Formula  Symmetry  Case  Method  Remark  Result  experiment
TaSn<sub>2</sub>SSe<sub>5</sub>  P3m1  -  SCAN  -  density of states within about 0.2 eV of the Fermi level 0.265 states/eV per atom  -
brannerite-type zinc metavanadate  -  -  r2SCAN0  -  theoretical smallest direct gap 4.654 eV  smallest direct gap 2.6 eV (powder, diffuse reflectance)
1T-palladium diselenide  P-3m1  initially octahedrally coordinated, 1T  LDA  -  density of states within about 0.2 eV of the Fermi level 0.419 states/eV per atom; mean Fermi velocity 5.575 10⁵ m/s  -
Cd<sub>3</sub>Be<sub>5</sub>S<sub>4</sub>Se<sub>4</sub>  P3m1  16 GPa  r²SCAN  -  theoretical smallest direct gap 0.798 eV  -
WTlOCl<sub>4</sub>  C2/m  -  r2SCAN+rVV10  doubtful: a missing or small moment may come from starting with too little spin, or none  theoretical band gap 0.00 eV  -
Ag<sub>2</sub>Al<sub>2</sub>S<sub>3</sub>Te  C2  -  LDA  -  mean electron mass 0.18 electron masses  -
Cr<sub>5</sub>Ir  P4/mmm  4 GPa  r²SCAN  doubtful  net moment 0.42 μB per atom  -
Fe4Pd3Ni  I4/mmm  -  GGA-PBEsol  -  density 9.898 g/cm³; mean distance to the nearest neighbour 2.587 Å; lattice constant a 3.699 Å; lattice constant c 14.74 Å; mean distance from the Pd site to its 12 nearest neighbours 2.620 Å  -
Cr<sub>3</sub>Pd  Pm-3n  lattice parameters set to V<sub>3</sub>Pd values  r2SCAN+rVV10  -  spin polarisation near the Fermi level -22.17 %; largest spin moment on one atom 1.234 μB  -
HgSnBi<sub>2</sub>  P4/mmm  -  HISS  -  theoretical band gap 0.00 eV  -
CdSnBi<sub>2</sub>  P4/mmm  -  r²SCAN  -  volume 28.7 Å³ per atom  -
EuNiGe<sub>3</sub>  I4mm  -  rSCAN  doubtful: the average over energy may be far from the value at the Fermi level itself, and can even change the other way  density of states within about 0.2 eV of the Fermi level 0.547 states/eV per atom; spin polarisation near the Fermi level 41.11 %  -